DFT results

Formula, Space group, System, experiment, Theory, Computed energy band gap [eV]
ordered Mg0.5Zn0.5O, #156, -, "Mg0.5Zn0.5O (alloy, P63mc): band gap = 4.5 eV (film)", HSE06@PBE, 3.59
alpha-aluminum hydride, -, +2% biaxial strain in the (10-10) plane, "unstrained AlH3 (R-3c): optical gap = 3.72 eV (powder, UV-vis diffuse reflectance absorption edge)", LDA, 2.05